First-principles data

According to DFT (LDA), VMo3SSe7 (P3m1, No. 156) has a calculated band-gap energy of 0.00 eV. At the PET-OMAD-S+D3(BJ) (machine-learned potential) level, Y3LuS4Te2 (P-1, No. 2) (ordered P-1 structure with 36% unlike-atom pairs) shows an energy relative to the ordered C2 structure of -1.415 meV/atom. At the DFT-PBEsol level, VMoB (Cmcm, No. 63) (in the TaMoB lattice) shows a D(E) averaged from about 0.2 eV below to about 0.2 eV above E_F of 0.501 states/eV per atom. At the r2SCAN0 level, C16Co2F24Se8 (P-1) shows a magnetic moment of 0.04 μ_B/atom. When CeO2 (Fm-3m) is measured, the band gap is 3.23 eV (fluorite, diffuse reflectance). At the PBEsol+SOC level, ceria (cerium dioxide) (Fm-3m, No. 225) shows a calculated band-gap energy of 1.87 eV. According to DFT-HSE06, Nb2Co3Mo (R-3m, No. 166) has a softest optical mode frequency at q = 0 (negative if unstable) of 82.14 cm^-1. According to DFT-PBEsol, MgVF6 (P4/mmm, No. 123) (ordered P4/mmm structure with 33% unlike-atom pairs) has a cell volume per atom of 14.4 Å³ per atom. At the DFT-PBEsol level, Ba2Se3 (P-1, No. 2) shows a bulk elastic modulus of 37 GPa. At the PET-OMat-S (machine-learned potential) level, Li2HgSiSSe3 (P1, No. 1) (ordered P1 structure with 50% unlike-atom pairs) shows a Hill shear modulus of 14.98 GPa, a Hill-averaged Young's modulus of 39.02 GPa, a highest zone-center phonon frequency of the computed cell of 519.0 cm^-1, a relative energy vs. the Cm ordering with 67% heteroatomic pairs of 6.768 meV/atom, a ν (Hill average) of 0.303 and a polycrystalline longitudinal elastic wave velocity v_l of 3.455 km s⁻¹. When KTaO3 (Pm-3m) is measured, the band gap is 3.5 eV (powder, diffuse reflectance). At the DFT-HSE06 level, KTO (Pm-3m, No. 221) shows a calculated band-gap energy of 3.51 eV. According to LAK, Tl2Ga2SeTe3 (Fmm2, No. 42) (remark: doubtful: it includes the strain energy of another functional's geometry) has an enthalpy of formation of -0.44 eV/atom. At the DFT-PBEsol level, Nb7W (I4/mmm) shows a density of 10.06 g/cm3, an average distance from each atom to its closest neighbor of 2.809 Å, a unit-cell edge length a of 4.598 Å, a lattice parameter c of 13.03 Å and a mean distance between the tungsten site and the 8 closest atoms of 2.803 Å. According to GFN1-xTB (tight binding), GeSi4C (Imm2) (+1.6% uniaxial strain along [010]) (remark: doubtful: the gap is so narrow that the bands may be crossed or inverted) has a calculated smallest direct gap of 0.266 eV. At the DFT-r2SCAN level, SrAu4Sb4 (I4/m, No. 87) shows a D(E) averaged from about 0.2 eV below to about 0.2 eV above E_F of 0.272 states/eV per atom. According to DFT-HSE06, SrCaFeN2 (C2/m, No. 12) (under uniaxial strain of -2.25% in the [100] direction, other dimensions fixed) has a calculated smallest direct gap of 2.254 eV, a largest local spin magnetic moment μ_spin of 3.206 μ_B, a total energy per atom referenced to zero strain of 2.401 meV/atom and a uniaxial stress (tension positive) of -1.800 GPa. At the DFT-PBEsol level, BaMgAl3 (I-4m2) shows a cell volume per atom of 24.4 Å³ per atom.